Calculated properties

1. Y₃As₂Bi (P3̄m1), (101̄0)-oriented surface, thickness t = 3.6 Å: DFT (r2SCAN) average DOS within approximately ±0.2 eV of the Fermi level 0.202 states/eV per atom
2. SrBiO₃ (R3̄): DFT (PBEsol) Voigt–Reuss–Hill shear modulus 42.54 GPa, polycrystalline Young's modulus (Hill) 112.8 GPa, elastic stiffness constant C11 202.5 GPa, elastic stiffness constant C12 97.20 GPa, elastic stiffness constant C13 65.60 GPa, elastic stiffness constant C33 137.2 GPa
3. ScAl₂GaO₆ (R3): DFT (PBEsol) Debye temperature (elastic) 752.5 K
4. HfPt₄S₄Se₆ (C2/m), freestanding sheet, 1-layer slab: rVV10 electron affinity (EA) 4.77 eV
5. PdAg2 (I4/mmm), (001) surface, 17.8 Å film: DFT (PBEsol) theoretical VBM–CBM gap 0.00 eV
6. MgPd2As (Pnma), neutral Pd-on-Mg antisite, 32-atom cell, from the pure elements: DFT (r2SCAN) E_f 1.27 eV
7. Ag₂Zn₂Sn (P4/mbm): PET-OMAD-S (machine-learned potential) elastic stiffness constant C44 24.48 GPa, νH 0.394
8. La₂Sb (Pnma), (010)-oriented surface, thickness t = 10.1 Å: DFT (PBEsol) theoretical VBM–CBM gap 0.00 eV [observed: bulk La2Sb (I4/mmm): band gap 0 eV (a metal, no gap)]
9. Ni₂GaGe₂ (Pmmn), (100)-oriented surface, thickness t = 8.0 Å: hybrid DFT (HSE06) (remark: doubtful: it includes the strain energy of another functional's geometry) γ_surf 0.94 J/m2
10. Mg2Ge2PAs3 (C2), In substituting for Ge, 1 in 8: SCAN+rVV10 (remark: doubtful: it includes the strain energy of another functional's geometry) energy of substitution 0.51 eV
11. TiW₄ (I4/m), (110)-oriented surface, thickness t = 10.0 Å: MACE-MPA-0 (machine-learned potential) γ_surf 3.81 J/m2
12. Cu₂ZrF₈ (I422), (101)-oriented surface, thickness t = 4.7 Å: DFT (PBEsol) γ_surf 0.34 J/m2
13. Hf3PtCu2Zn3 (P-62m), (10-10) surface, 11.8 Å film: DFT (PBEsol) average DOS within approximately ±0.2 eV of the Fermi level 0.903 states/eV per atom
14. Rb₃KH₄ (Pm3̄m), O incorporated on the H sublattice (O_{H}) (next to 2 K and 4 Rb), on 1 of 16 sublattice sites: r2SCAN-L (remark: doubtful: the moment doesn't fit the electron count, so bands are partly filled on this k-mesh) theoretical largest gap near EF 3.208 eV, theoretical energy gap between occupied and unoccupied states 0.000 eV
15. Cs₂Hg₃I₈ (P1), Br incorporated on the I sublattice (Br_{I}) (site 4 of 5), on 1 of 16 sublattice sites: DD-r2SCANH theoretical largest gap near EF 3.315 eV, theoretical energy gap between occupied and unoccupied states 3.315 eV
16. VW3Cr4 (P4/mmm), (110) surface, 6.3 Å film: DFT (PBEsol) γ_surf 3.57 J/m2
17. RuAl₆Si₂ (P6̄2m), (101̄0)-oriented surface, thickness t = 11.7 Å: hybrid DFT (HSE06) theoretical VBM–CBM gap 0.00 eV
18. WTiC₂ (P31m), (101̄0)-oriented surface, thickness t = 14.8 Å: TM vacuum work function 5.01 eV
19. FeNiTe (P3̄m1), freestanding sheet, 2 monolayers: HSE06+D3(BJ) average DOS within approximately ±0.2 eV of the Fermi level 0.327 states/eV per atom, spin polarization near EF -29.42 %, largest on-site spin moment 3.179 Bohr magnetons
20. SrCaHgP2 (Cmc21), Na substituting for Sr, 1 in 6: DFT (r2SCAN) theoretical largest gap near EF 0.880 eV, theoretical energy gap between occupied and unoccupied states 0.000 eV
21. PbCdOCl2 (P21/c), neutral Cd-on-Pb antisite, 40-atom cell, from the pure elements: MACE-MPA-0 (machine-learned potential) E_f 1.20 eV
22. TaNb2Mo3 (Pmma): DFT (r2SCAN) average DOS within approximately ±0.4 eV of the Fermi level 0.730 states/eV per atom
23. LiAuS₂ (C2/m), (110)-oriented surface, thickness t = 12.6 Å: HSEsol theoretical lowest direct band-gap energy E_dir 1.491 eV
24. Zn₃BPO₇ (Cm), Se incorporated on the O sublattice (Se_{O}) (site 1 of 9), on 1 of 28 sublattice sites: GAM (remark: doubtful: it includes the strain energy of another functional's geometry) energy of substitution 3.71 eV